Relaxed structures from a DFT study of interstitial Au in HfSiO4 (I41/amd)

They can include metastable forms and reference structures, such as a clean host or a free molecule. Learned potentials proposed many of the starting structures, and made any amorphous part.

A periodic cell (AuHf42O168Si42, charge +1), relaxed in r2SCAN:
253
Lattice="-13.1625 0 5.9708 -6.5812 -13.1625 0 3.2906 3.2906 14.927" pbc="T T T"
O -4.506 -8.213 0.326
Si -3.293 -4.921 0.74
O -6.611 -10.248 1.13
O -6.939 -12.662 1.24
O -9.866 -12.73 1.818
O -3.29 -6.135 1.823
O -3.291 -3.709 1.824
Si -6.58 -4.916 2.242
Hf -3.314 -1.639 2.243
Si -6.692 -11.354 2.3
O -1.22 -1.703 2.637
O -7.796 -8.22 2.656
O -5.366 -8.212 2.66
O -5.371 -1.636 2.655
O -11.95 -11.521 3.309
O -7.797 -4.928 3.317
O -5.363 -4.92 3.319
O -7.865 -11.397 3.385
O -5.45 -11.304 3.397
Hf -9.904 -11.509 3.748
Si -6.584 -8.206 3.743
Hf -9.868 -4.95 3.718
Hf -3.294 -4.922 3.735
Si -6.588 -1.641 3.731
O -9.891 -9.444 4.146
O -9.874 -7.016 4.146
O -3.296 -6.995 4.147
O -9.835 -2.878 4.106
O -3.289 -2.854 4.145
O -3.282 -0.425 4.14
O 0.017 -0.423 4.748
O -13.145 -9.452 4.802
O -13.164 -7.028 4.804
O -6.58 -6.986 4.813
O -6.579 -2.857 4.81
O -6.588 -0.429 4.816
O -6.604 -9.402 4.851
Hf -13.132 -11.518 5.206
Si -9.878 -8.232 5.227
Hf -13.17 -4.986 5.203
Hf -6.578 -4.93 5.228
Si -9.857 -1.701 5.22
Si -3.282 -1.639 5.224
Hf -6.596 -11.491 5.254
O -11.085 -11.525 5.645
O -15.17 -11.403 5.572
O -17.587 -11.314 5.562
O -11.095 -4.951 5.643
O -8.657 -4.955 5.633
O -4.507 -4.927 5.638
O -2.075 -4.935 5.639
O -8.659 -11.528 5.663
O -15.239 -8.229 6.299
O -11.095 -8.241 6.306
O -8.664 -8.233 6.309
O -4.511 -8.211 6.312
O -11.083 -1.89 6.283
O -8.65 -1.71 6.317
O -4.499 -1.641 6.3
O -2.066 -1.632 6.302
Si -9.873 -11.529 6.732
Si -16.345 -11.363 6.657
Hf -13.162 -8.252 6.717
Hf -6.59 -8.217 6.724
Si -9.869 -4.993 6.708
Si -3.291 -4.933 6.719
Hf -13.258 -1.817 6.693
Hf -6.556 -1.649 6.713
O -13.161 -10.312 7.137
O -6.571 -10.304 7.139
O -13.162 -6.197 7.13
O -6.584 -6.15 7.132
O -13.21 -3.801 7.102
O -6.579 -3.719 7.133
O -6.589 0.421 7.138
O 0.013 0.425 7.123
Au -11.522 0.204 7.472
O -9.519 0.489 7.713
O -16.425 -10.256 7.828
O -9.878 -10.313 7.806
O -9.878 -6.196 7.796
O -3.292 -6.148 7.799
O -9.826 -3.801 7.824
O -3.285 -3.716 7.796
O -3.296 0.418 7.806
Si -13.157 -11.525 8.218
Hf -9.877 -8.252 8.213
Hf -16.454 -8.182 8.217
Hf -3.297 -8.22 8.211
Si -13.168 -4.994 8.218
Si -6.578 -4.937 8.213
Hf -9.775 -1.817 8.232
Hf -3.276 -1.648 8.213
Si 0.007 1.636 8.214
O -14.385 -8.231 8.628
O -11.95 -8.247 8.629
O -7.802 -8.234 8.627
O -5.367 -8.225 8.627
O -11.948 -1.895 8.645
O -7.763 -1.681 8.631
O -5.345 -1.645 8.622
O -1.205 -1.642 8.618
O -14.364 -11.494 9.318
O -11.94 -11.528 9.295
O -14.381 -4.956 9.294
O -11.943 -4.954 9.283
O -7.793 -4.949 9.296
O -5.362 -4.934 9.29
O -1.213 1.636 9.288
O 1.221 1.639 9.296
Si -13.166 -8.237 9.706
Si -6.584 -8.229 9.704
Hf -9.865 -4.986 9.719
Hf -3.288 -4.931 9.699
Si -13.176 -1.7 9.706
Si -6.546 -1.653 9.712
Si 0.011 -1.642 9.698
Hf -3.286 1.635 9.706
Hf -16.416 -11.462 9.751
O -9.874 -9.458 10.122
O -16.446 -9.424 10.137
O -9.877 -7.03 10.12
O -3.292 -7.006 10.117
O -9.819 -2.88 10.123
O -3.283 -2.86 10.115
O -9.899 -0.438 10.053
O -3.282 -0.43 10.118
O -13.166 -9.448 10.792
O -6.582 -9.444 10.785
O -13.164 -7.019 10.785
O -6.581 -7.015 10.786
O -13.202 -2.878 10.818
O -6.565 -2.866 10.788
O -6.572 -0.429 10.778
O 0.013 -0.426 10.777
Si -16.457 -8.201 11.208
Si -9.88 -8.244 11.201
Si -3.291 -8.227 11.186
Hf -13.167 -4.952 11.207
Hf -6.578 -4.94 11.195
Si -9.87 -1.63 11.177
Si -3.287 -1.645 11.196
Hf -6.564 1.646 11.203
Hf 0 1.647 11.194
O -17.658 -11.527 11.607
O -15.243 -11.517 11.606
O -8.655 -4.954 11.608
O -11.087 -4.939 11.603
O -4.506 -4.922 11.602
O -2.071 -4.921 11.601
O -4.503 1.641 11.609
O -2.071 1.647 11.608
O 2.076 1.677 11.626
O -11.09 -1.643 12.25
O -15.24 -8.212 12.283
O -11.095 -8.233 12.279
O -8.663 -8.231 12.276
O -4.503 -8.225 12.28
O -8.654 -1.613 12.256
O -4.505 -1.64 12.273
O -2.072 -1.64 12.275
Hf -13.167 -8.231 12.692
Hf -6.601 -8.221 12.683
Si -9.872 -4.937 12.686
Si -3.288 -4.91 12.675
Hf -13.159 -1.652 12.687
Hf -6.578 -1.647 12.685
Hf -0.002 -1.642 12.68
Si -9.873 1.644 12.701
Si -3.288 1.649 12.687
O -13.17 -10.305 13.104
O -6.589 -10.295 13.105
O -13.162 -6.155 13.102
O -6.579 -6.148 13.097
O -13.155 -3.723 13.11
O -6.585 -3.718 13.097
O -6.588 0.428 13.101
O -0.015 0.432 13.091
O -3.299 -6.132 13.747
O -16.456 -10.298 13.771
O -9.878 -10.298 13.764
O -9.878 -6.151 13.766
O -9.869 -3.714 13.756
O -3.287 -3.702 13.764
O -9.869 0.428 13.774
O -3.293 0.434 13.767
Hf -3.33 -8.17 14.136
Hf -9.878 -8.224 14.179
Si -13.16 -4.94 14.184
Si -6.58 -4.932 14.178
Hf -9.868 -1.646 14.172
Hf -3.29 -1.628 14.178
Si -6.59 1.642 14.184
Si -0.034 1.644 14.17
O -14.385 -8.236 14.594
O -11.951 -8.235 14.597
O -7.806 -8.227 14.589
O -5.383 -8.195 14.567
O -7.798 -1.652 14.583
O -11.937 -1.643 14.585
O -5.365 -1.646 14.589
O -1.22 -1.629 14.593
O -14.377 -4.939 15.26
O -11.942 -4.94 15.261
O -7.796 -4.934 15.256
O -5.362 -4.924 15.257
O -7.804 1.644 15.267
O -5.373 1.646 15.262
O 1.184 1.614 15.251
O -1.234 1.652 15.261
Si -13.169 -8.236 15.672
Si -6.59 -8.221 15.666
Hf -9.868 -4.934 15.667
Hf -3.29 -4.886 15.665
Si -6.583 -1.649 15.665
Hf -9.872 1.646 15.684
Hf -3.303 1.653 15.669
O -16.458 -9.444 16.085
O -9.867 -9.442 16.074
O -9.866 -7.008 16.077
O -9.866 -2.859 16.076
O -3.288 -2.84 16.087
O -9.871 -0.424 16.091
O -3.295 -0.413 16.088
O -13.172 -7.015 16.746
O -6.585 -7.006 16.746
O -13.157 -2.858 16.746
O -6.591 -0.431 16.739
O -13.174 -9.448 16.762
O -6.581 -2.862 16.75
Si -9.872 -8.227 17.149
Hf -13.157 -4.928 17.159
Hf -6.582 -4.937 17.163
Si -9.87 -1.648 17.16
Hf -6.582 1.639 17.167
O -11.081 -4.936 17.568
O -8.651 -4.938 17.57
O -8.652 1.65 17.602
O -4.513 1.661 17.58
O -15.249 -8.236 18.249
O -11.085 -8.237 18.22
O -11.087 -1.661 18.24
O -8.656 -1.651 18.246
Hf -13.149 -8.203 18.63
Si -9.867 -4.949 18.647
Si -9.871 1.663 18.676
O -13.141 -6.116 19.033
O -13.164 -3.699 19.067
O -6.596 2.866 19.135
O -9.92 0.412 19.728
O -9.844 2.854 19.802
Si -13.161 -4.919 20.139
O -11.95 -1.648 20.555

A periodic cell (AuHf42O168Si42, charge -1), relaxed in r2SCAN with forces of up to 0.34 eV/Å left:
253
Lattice="-13.1625 0 5.9708 -6.5812 -13.1625 0 3.2906 3.2906 14.927" pbc="T T T"
O -4.494 -8.202 0.339
Si -3.287 -4.93 0.749
O -6.574 -12.744 1.154
O -6.576 -10.293 1.167
O -9.89 -12.738 1.847
O -3.283 -6.145 1.829
O -3.283 -3.716 1.83
Si -6.587 -11.523 2.226
Si -6.571 -4.932 2.241
Hf -3.279 -1.643 2.251
O -7.794 -8.221 2.64
O -5.349 -8.221 2.648
O -5.35 -1.643 2.658
O -1.209 -1.641 2.653
O -11.949 -11.52 3.329
O -7.805 -11.528 3.309
O -7.79 -4.938 3.316
O -5.352 -4.928 3.314
Hf -9.88 -11.516 3.74
Si -6.574 -8.225 3.716
Hf -9.861 -4.953 3.74
Hf -3.281 -4.938 3.732
Si -6.56 -1.639 3.739
O -9.863 -7.015 4.15
O -3.257 -7.013 4.138
O -3.285 -2.857 4.148
O -9.862 -9.444 4.155
O -9.796 -2.872 4.16
O -3.286 -0.426 4.153
O -13.158 -9.44 4.825
O -6.599 -9.449 4.777
O -13.158 -7.008 4.815
O -6.589 -6.997 4.78
O -6.568 -2.849 4.816
O -6.573 -0.419 4.809
O 0.007 -0.425 4.804
Hf -13.176 -11.507 5.225
Hf -6.592 -11.502 5.208
Si -9.88 -8.228 5.234
Hf -13.165 -4.94 5.239
Hf -6.59 -4.918 5.216
Si -9.867 -1.629 5.213
Si -3.288 -1.643 5.228
O -17.664 -11.521 5.646
O -15.243 -11.518 5.636
O -11.098 -11.508 5.639
O -8.666 -11.51 5.64
O -11.092 -4.937 5.642
O -8.674 -4.914 5.611
O -4.503 -4.929 5.633
O -2.065 -4.912 5.623
O -4.51 -8.258 6.235
O -15.222 -8.208 6.316
O -11.092 -8.224 6.304
O -8.668 -8.219 6.319
O -11.083 -1.657 6.291
O -8.653 -1.606 6.295
O -4.507 -1.635 6.303
O -2.071 -1.638 6.304
Si -16.452 -11.518 6.721
Si -9.886 -11.508 6.719
Hf -13.135 -8.225 6.736
Hf -6.601 -8.17 6.693
Si -9.868 -4.937 6.715
Si -3.279 -4.914 6.705
Hf -13.159 -1.641 6.704
Hf -6.58 -1.63 6.718
O -6.708 -6.058 7.036
O -13.174 -10.298 7.139
O -6.579 -10.291 7.119
O -13.158 -6.147 7.133
O -13.153 -3.715 7.142
O -6.579 -3.674 7.139
O -6.593 0.437 7.133
O -0.034 0.435 7.113
O -16.449 -10.298 7.793
O -9.883 -10.295 7.8
O -9.848 -6.151 7.797
O -3.251 -6.125 7.778
O -9.86 -3.717 7.789
O -3.283 -3.691 7.778
O -9.872 0.43 7.801
O -3.314 0.433 7.79
Si -13.178 -11.514 8.216
Si -6.662 -11.51 8.185
Hf -16.432 -8.222 8.211
Hf -9.764 -8.233 8.247
Hf -3.426 -8.174 8.246
Si -13.152 -4.933 8.214
Si -6.591 -4.918 8.191
Hf -9.866 -1.645 8.203
Hf -3.294 -1.63 8.213
O -5.459 -7.775 8.33
O -14.349 -8.226 8.622
O -11.908 -8.228 8.634
O -11.935 -1.644 8.618
O -7.799 -1.641 8.621
O -5.365 -1.628 8.623
O -1.216 -1.625 8.621
O -7.697 -8.308 8.663
O -18.531 -11.519 9.275
O -14.39 -11.522 9.301
O -11.965 -11.516 9.295
O -14.37 -4.933 9.289
O -11.933 -4.937 9.289
O -7.789 -4.933 9.291
O -5.36 -4.925 9.257
O -1.281 1.635 9.272
O 1.117 1.609 9.29
Hf -16.464 -11.514 9.699
Hf -9.899 -11.509 9.706
Si -6.299 -8.285 9.718
Si -13.13 -8.231 9.704
Hf -9.855 -4.94 9.697
Hf -3.278 -4.91 9.688
Si -13.152 -1.64 9.696
Si -6.582 -1.648 9.701
Si -0.001 -1.623 9.7
O -4.647 -8.881 10.045
O -16.419 -9.446 10.092
O -9.862 -9.45 10.131
O -9.833 -7.011 10.113
O -3.262 -6.897 10.133
O -9.864 -2.863 10.107
O -3.285 -2.835 10.11
O -9.869 -0.429 10.118
O -3.302 -0.414 10.118
O -6.806 -9.458 10.843
O -13.16 -9.449 10.785
O -13.156 -7.007 10.778
O -6.5 -7.031 10.799
O -13.156 -2.856 10.775
O -6.574 -2.866 10.779
O -6.593 -0.43 10.779
O -0.006 -0.416 10.787
Hf -13.18 -11.515 11.205
Si -16.424 -8.238 11.187
Si -9.86 -8.225 11.196
Si -3.489 -8.186 11.15
Hf -6.563 -4.978 11.181
Hf -13.15 -4.931 11.19
Si -9.87 -1.651 11.188
Si -3.289 -1.629 11.196
Hf -0.05 1.69 11.216
O -17.685 -11.521 11.579
O -15.252 -11.499 11.639
O -11.07 -4.938 11.598
O -8.642 -4.944 11.603
O -4.499 -4.903 11.611
O -2.057 -4.88 11.626
O -2.1 1.617 11.619
O -4.529 1.655 11.619
O -15.228 -8.248 12.28
O -11.091 -8.228 12.252
O -8.678 -8.19 12.309
O -11.088 -1.668 12.265
O -8.658 -1.656 12.275
O -4.505 -1.636 12.273
O -2.072 -1.63 12.276
O -4.533 -8.14 12.413
Si -16.497 -11.502 12.685
Hf -13.166 -8.202 12.689
Hf -6.605 -8.227 12.695
Si -9.858 -4.952 12.678
Si -3.283 -4.909 12.691
Hf -6.575 -1.662 12.674
Hf -13.165 -1.636 12.677
Hf 0.001 -1.627 12.684
Si -3.312 1.642 12.696
O -13.173 -10.3 13.144
O -6.574 -10.305 13.127
O -6.599 -6.15 13.11
O -13.127 -6.107 13.066
O -13.154 -3.695 13.098
O -6.582 -3.718 13.105
O -6.561 0.415 13.081
O 0 0.431 13.113
O -9.934 0.396 13.73
O -16.587 -10.316 13.793
O -9.87 -10.304 13.774
O -9.861 -6.152 13.772
O -3.302 -6.092 13.81
O -9.866 -3.735 13.757
O -3.287 -3.687 13.768
O -3.301 0.43 13.776
Hf -9.844 -8.226 14.17
Hf -3.293 -8.198 14.16
Si -13.152 -4.914 14.174
Si -6.584 -4.935 14.183
Hf -9.871 -1.702 14.159
Hf -3.288 -1.639 14.187
Si -6.563 1.609 14.18
Si 0.007 1.641 14.196
O -14.262 -8.043 14.539
O -11.866 -8.159 14.573
O -7.797 -8.23 14.615
O -5.363 -8.234 14.643
O -7.799 -1.654 14.599
O -5.363 -1.657 14.59
O -11.946 -1.638 14.587
O -1.214 -1.635 14.597
O -14.362 -4.898 15.258
O -11.936 -4.928 15.255
O -7.799 -4.941 15.267
O -5.371 -4.931 15.267
O -7.781 1.487 15.26
O -5.351 1.617 15.267
O -1.212 1.638 15.27
O 1.218 1.649 15.278
Si -13.062 -8.122 15.65
Hf -10.048 1.45 15.614
Si -6.581 -8.232 15.694
Hf -9.868 -4.969 15.68
Hf -3.287 -4.93 15.671
Si -6.574 -1.672 15.67
Hf -3.276 1.649 15.678
O -9.867 -9.453 16.104
O -9.861 -7.016 16.101
O -9.865 -2.917 16.09
O -3.284 -2.853 16.087
O -9.888 -0.527 16.058
O -3.283 -0.424 16.091
Au -15.253 -9.708 16.245
O -12.961 -9.385 16.721
O -13.125 -6.961 16.777
O -6.594 -7.015 16.773
O -6.585 -2.882 16.752
O -13.153 -2.84 16.75
O -6.532 -0.472 16.771
Si -9.879 -8.233 17.18
Hf -13.162 -4.9 17.175
Hf -6.577 -4.947 17.17
Si -9.866 -1.713 17.176
Hf -6.528 1.562 17.187
O -11.084 -4.934 17.588
O -8.65 -4.948 17.593
O -11.079 1.603 17.553
O -4.484 1.632 17.586
O -8.591 1.351 17.663
O -11.084 -1.666 18.244
O -8.647 -1.672 18.245
O -11.086 -8.2 18.269
O -15.309 -8.021 18.311
Si -9.857 1.595 18.648
Hf -13.209 -8.178 18.672
Si -9.87 -4.938 18.668
O -6.615 2.861 19.033
O -13.146 -6.124 19.089
O -13.148 -3.695 19.08
O -9.844 2.845 19.697
O -9.933 0.411 19.768
Si -13.147 -4.908 20.164
O -11.944 -1.64 20.568

A periodic cell (AuHf42O168Si42, charge -3), relaxed in r2SCAN:
253
Lattice="-13.1625 0 5.9708 -6.5812 -13.1625 0 3.2906 3.2906 14.927" pbc="T T T"
O -4.502 -8.175 0.32
Si -3.298 -4.928 0.748
O -7.845 -12.29 1.063
O -6.559 -10.232 1.177
O -3.288 -6.14 1.83
O -3.3 -3.716 1.829
O -10.055 -12.759 1.879
Si -6.721 -11.563 2.191
Si -6.582 -4.93 2.238
Hf -3.319 -1.61 2.246
O -1.205 -1.65 2.638
O -7.792 -8.199 2.656
O -5.361 -8.174 2.67
O -5.382 -1.687 2.65
O -11.952 -11.48 3.337
O -7.798 -4.935 3.316
O -5.366 -4.919 3.318
O -7.822 -11.494 3.434
O -5.47 -11.246 3.436
Hf -9.881 -11.524 3.733
Si -6.58 -8.2 3.742
Hf -9.869 -4.953 3.72
Hf -3.289 -4.928 3.723
Si -6.599 -1.658 3.722
O -9.874 -9.438 4.142
O -9.82 -2.885 4.113
O -3.274 -2.866 4.147
O -9.874 -7.013 4.154
O -3.28 -6.977 4.169
O -3.296 -0.439 4.171
O -13.155 -9.441 4.815
O -13.158 -7.015 4.805
O -6.581 -6.972 4.813
O -6.603 -2.865 4.807
O -6.579 -0.44 4.787
O 0.045 -0.445 4.783
O -6.629 -9.369 4.871
Hf -13.153 -11.527 5.225
Hf -6.579 -11.479 5.2
Si -9.883 -8.232 5.229
Hf -13.173 -4.965 5.224
Hf -6.58 -4.925 5.234
Si -9.898 -1.695 5.228
Si -3.279 -1.659 5.233
O -15.211 -11.501 5.528
O -17.562 -11.242 5.523
O -11.083 -11.48 5.622
O -11.093 -4.955 5.642
O -8.659 -4.951 5.641
O -4.505 -4.921 5.643
O -2.069 -4.925 5.646
O -8.66 -11.518 5.691
O -11.129 -1.958 6.248
O -15.233 -8.202 6.308
O -11.103 -8.249 6.308
O -8.677 -8.223 6.322
O -4.5 -8.196 6.323
O -8.675 -1.653 6.314
O -4.496 -1.692 6.305
O -2.067 -1.637 6.315
Si -9.898 -11.519 6.724
Hf -13.179 -8.295 6.739
Hf -6.586 -8.223 6.724
Si -9.875 -4.969 6.717
Si -3.287 -4.93 6.719
Hf -13.249 -1.742 6.707
Hf -6.562 -1.611 6.707
Si -16.312 -11.565 6.771
O -13.3 -10.348 7.127
O -13.164 -6.196 7.139
O -6.582 -6.147 7.137
O -13.202 -3.787 7.102
O -6.572 -3.718 7.125
O -6.402 0.4 7.079
O -0.006 0.419 7.143
O -6.59 -10.288 7.153
Au -11.52 0.246 7.457
O -9.928 -10.308 7.816
O -16.473 -10.233 7.785
O -9.884 -6.181 7.799
O -3.282 -6.145 7.797
O -9.834 -3.778 7.825
O -3.276 -3.718 7.804
O -3.331 0.418 7.795
O -15.19 -12.29 7.903
Si -13.513 -11.608 8.207
Hf -16.46 -8.233 8.223
Hf -9.878 -8.242 8.219
Hf -3.269 -8.231 8.211
Si -13.163 -4.978 8.212
Si -6.573 -4.926 8.209
Hf -9.794 -1.734 8.216
Hf -3.281 -1.641 8.212
Si -0.044 1.642 8.213
O -11.949 -8.244 8.629
O -7.801 -8.22 8.621
O -5.356 -8.217 8.627
O -7.742 -1.689 8.614
O -5.328 -1.661 8.642
O -1.21 -1.642 8.626
O -14.378 -8.226 8.664
O -11.913 -1.953 8.678
O -12.089 -11.605 9.254
O -14.377 -4.937 9.291
O -11.942 -4.946 9.288
O -7.789 -4.934 9.289
O -5.353 -4.923 9.283
O -1.271 1.636 9.28
O 1.178 1.646 9.297
O -14.347 -11.075 9.571
Hf -16.453 -11.457 9.66
Hf -10.006 -11.526 9.672
Si -13.149 -8.218 9.731
Si -6.578 -8.223 9.698
Hf -9.867 -4.947 9.711
Hf -3.278 -4.936 9.701
Si -13.145 -1.684 9.696
Si -6.547 -1.64 9.711
Si 0.009 -1.639 9.697
O -9.842 -0.426 10.05
O -16.486 -9.403 10.14
O -9.892 -9.445 10.129
O -9.862 -7.016 10.128
O -3.259 -7.008 10.102
O -9.808 -2.87 10.137
O -3.277 -2.858 10.121
O -3.296 -0.425 10.113
O -6.603 -9.447 10.756
O -13.155 -6.972 10.779
O -6.584 -6.992 10.757
O -13.221 -2.869 10.815
O -6.563 -2.852 10.793
O -6.612 -0.42 10.782
O 0.008 -0.424 10.776
O -13.036 -9.36 10.882
Hf -13.182 -11.461 11.202
Si -16.446 -8.197 11.214
Si -9.865 -8.23 11.215
Si -3.266 -8.235 11.18
Hf -13.165 -4.929 11.208
Hf -6.585 -4.92 11.19
Si -9.854 -1.613 11.173
Si -3.29 -1.637 11.194
Hf -0.036 1.666 11.18
O -17.679 -11.541 11.631
O -11.088 -4.933 11.617
O -8.668 -4.914 11.587
O -4.5 -4.929 11.602
O -2.064 -4.91 11.593
O -2.086 1.647 11.613
O -4.516 1.654 11.594
O 2.056 1.677 11.604
O -15.237 -11.566 11.693
O -4.509 -8.266 12.193
O -11.078 -1.633 12.25
O -15.222 -8.217 12.287
O -11.055 -8.19 12.313
O -8.64 -8.228 12.288
O -8.657 -1.608 12.279
O -4.51 -1.629 12.268
O -2.074 -1.629 12.271
Hf -13.113 -8.214 12.722
Hf -6.562 -8.177 12.688
Si -9.863 -4.933 12.688
Si -3.278 -4.909 12.676
Hf -13.155 -1.625 12.675
Hf -6.584 -1.618 12.687
Hf -0.003 -1.634 12.681
Si -9.898 1.63 12.708
Si -3.304 1.652 12.679
O -6.688 -6.063 13.017
O -13.163 -10.29 13.14
O -6.563 -10.297 13.098
O -13.15 -6.135 13.107
O -13.145 -3.703 13.114
O -6.58 -3.674 13.113
O -6.577 0.423 13.135
O -0.029 0.431 13.086
O -3.289 -3.685 13.743
O -16.481 -10.305 13.779
O -9.885 -10.299 13.765
O -9.829 -6.144 13.773
O -3.249 -6.113 13.751
O -9.861 -3.713 13.763
O -9.914 0.425 13.809
O -3.323 0.433 13.759
Hf -9.738 -8.234 14.214
Hf -3.29 -8.171 14.23
Si -13.146 -4.921 14.186
Si -6.582 -4.917 14.165
Hf -9.869 -1.638 14.18
Hf -3.297 -1.636 14.184
Si -6.6 1.644 14.2
Si -0.045 1.645 14.167
O -5.393 -7.79 14.318
O -7.653 -8.31 14.631
O -14.345 -8.218 14.597
O -11.895 -8.221 14.617
O -11.935 -1.649 14.59
O -7.804 -1.647 14.6
O -5.366 -1.642 14.598
O -1.225 -1.628 14.595
O -5.355 -4.924 15.232
O -1.263 1.628 15.238
O -14.366 -4.924 15.258
O -11.925 -4.93 15.258
O -7.781 -4.939 15.267
O -7.821 1.633 15.277
O -5.383 1.644 15.276
O 1.151 1.6 15.266
Si -6.231 -8.314 15.681
Si -13.125 -8.229 15.682
Hf -9.848 -4.939 15.674
Hf -3.272 -4.942 15.667
Si -6.583 -1.656 15.676
Hf -9.903 1.65 15.684
Hf -3.312 1.652 15.67
O -16.417 -9.442 16.056
O -9.834 -9.449 16.087
O -9.811 -7.01 16.074
O -9.857 -2.862 16.085
O -3.289 -2.848 16.081
O -9.879 -0.429 16.103
O -3.304 -0.422 16.085
O -13.162 -9.455 16.749
O -13.154 -6.995 16.741
O -13.153 -2.855 16.747
O -6.596 -0.437 16.749
O -6.442 -7.05 16.76
O -6.577 -2.875 16.753
Si -9.846 -8.225 17.162
Hf -6.554 -4.992 17.153
Hf -13.142 -4.932 17.168
Si -9.871 -1.651 17.17
Hf -6.602 1.654 17.182
O -11.057 -4.927 17.563
O -8.634 -4.949 17.58
O -8.681 1.652 17.61
O -4.522 1.654 17.572
O -15.229 -8.244 18.229
O -11.084 -8.228 18.195
O -11.092 -1.666 18.242
O -8.657 -1.65 18.251
Hf -13.165 -8.193 18.688
Si -9.853 -4.943 18.659
Si -9.909 1.668 18.68
O -13.101 -6.08 19.019
O -13.159 -3.684 19.073
O -6.635 2.837 19.1
O -9.954 0.408 19.714
O -9.915 2.858 19.805
Si -13.153 -4.911 20.148
O -11.958 -1.648 20.558
